| formula | symmetry | case | method | remark | result | experiment |
|---|---|---|---|---|---|---|
| tetragonal RuIn$_{3}$ | P4$_{2}$/mnm | - | HSE06+D3 | - | calculated minimum direct band gap 1.08 eV | - |
| TlAsS2 | P21/c | - | r²SCAN0 | - | cell length a 6.234 Å; length of lattice vector b 11.428 Å; cell length c 12.637 Å; beta 104.49 deg | - |
| orthorhombic PbVO$_{3}$Cl | Pnma | after r2SCAN+rVV10 structural relaxation | TASK | - | calculated minimum direct band gap 2.80 eV | band gap = 2.25 eV (powder, diffuse reflectance) |
| tetragonal BaFeSi$_{4}$O$_{10}$ | P4/ncc | - | r²SCAN+D4 | - | cell length a 7.520 Å; cell length c 16.121 Å | a = 7.516, c = 16.077 Å (diffraction) |
| alpha-CuN$_{3}$ | - | - | GGA-PBEsol | - | calculated minimum direct band gap 1.33 eV | band gap = 4.17 eV |
| orthorhombic CsTbCdSe$_{3}$ | Cmcm | after r2SCAN+rVV10 structural relaxation | G0W0 and the Wannier-Mott model, for the lowest exciton, which may be dark or indirect | with the binding by the Wannier–Mott model; 4f levels left out | calculated optical bandgap 3.60 eV | band gap = 2.67 eV (single crystal, (010) face) |
| orthorhombic YGa | Cmcm | - | rev-vdW-DF2 | - | cell length a 4.308 Å; length of lattice vector b 10.840 Å; cell length c 4.043 Å | a = 4.302, b = 10.86, c = 4.073 Å (diffraction, on the paper's own axes) |
| cubic BaIrO$_{3}$ | Pm$\bar{3}$m | - | rev-vdW-DF2 | - | compressional wave velocity v$_{p}$ 5.28 km/s; v$_{T}$ 2.70 km/s; Debye temperature (Θ$_{D}$) 381 K | BaIrO3 (3C): Debye temperature = 335 K (calorimetric, low-temperature specific heat) |
| bcc Fe | Im$\bar{3}$m | - | r²SCAN+D3 | - | spin magnetic moment of Fe 2.79 μ_B | ordered moment = 2.175 μB (α, for Fe, 300 K, spin moment) |
| hcp Hf | - | - | revTPSS | - | cell length a 3.164 Å; cell length c 5.009 Å | a = 3.206, c = 5.087 Å (hexagonal) |
| Heusler Ru$_{2}$MnSi | Fm$\bar{3}$m | - | r²SCAN | - | E$_{f}$ -0.57 eV/atom | - |
| CsCl-type CsAu | Pm-3m | - | revPBE+D3 | - | cell length a 4.283 Å | a = 4.263 Å (CsCl type) |
| tetragonal NaAlGe | P4/nmm | - | r²SCAN+rVV10 | - | compressional wave velocity v$_{p}$ 4.96 km/s; v$_{T}$ 2.91 km/s; Debye temperature (Θ$_{D}$) 347 K | - |
| bixbyite Sc$_{2}$O$_{3}$ | - | at the r2SCAN geometry | CAM-B3LYP | - | calculated minimum direct band gap 8.91 eV | band gap = 6.3 eV (bixbyite) |
| orthorhombic PbFeO(BO$_{3}$) | Pnma | - | rVV10, Reuss's bound, as under hydrostatic pressure | - | compression modulus 75 GPa | - |
| CdI2-type CoI$_{2}$ | - | using the Hubbard-U-corrected r2SCAN-rVV10 structure | B3LYP | it relaxed far from the starting structure | calculated minimum direct band gap 2.67 eV | - |
| pyrochlore Nd$_{2}$Zr$_{2}$O$_{7}$ | - | - | RPBE | - | highest zone-center phonon frequency with LO-TO splitting 711 1/cm | - |
| orthorhombic CsErZnTe$_{3}$ | Cmcm | - | r²SCAN | - | volume per atom 36.4 Å³ per atom | volume = 35.01 Å³/atom (153 K, diffraction) |
| W10O29 | P2/m | - | HSE06+D3 | - | volume per atom 13.5 Å³ per atom | volume = 13.67 Å³/atom (diffraction) |
| rhombohedral TiF$_{3}$ | - | - | HSE06+D3 | - | calculated bandgap 2.68 eV | - |
| chalcostibite CuSbS$_{2}$ | Pnma | - | r²SCAN+rVV10 | - | calculated minimum direct band gap 1.04 eV | smallest direct gap = 1.6 eV (300 K, optical absorption) |
| zinc blende GaP | F$\bar{4}$3m | - | HSE06 | - | ε$_{s}$ 11.0 | static permittivity = 11.1 (zincblende, 298 K) |
| cubic CdTe | - | - | PBE+D3 | - | orientation-averaged shear modulus G 12.6 GPa; polycrystalline Young's modulus E 34.2 GPa; polycrystalline Poisson's ratio ν 0.357; C11 49.8 GPa; C12 35.1 GPa; C13 35.1 GPa | shear modulus = 14.2 GPa, Young's modulus = 36.52 GPa (cubic), Poisson's ratio = 0.4, C11 = 53.3 GPa (zinc blende), C12 = 37.4 GPa (293 K) |
| C-type Lu$_{2}$O$_{3}$ | - | - | PBE0 | - | volume per atom 14.0 Å³ per atom | volume = 14.04 Å³/atom (diffraction) |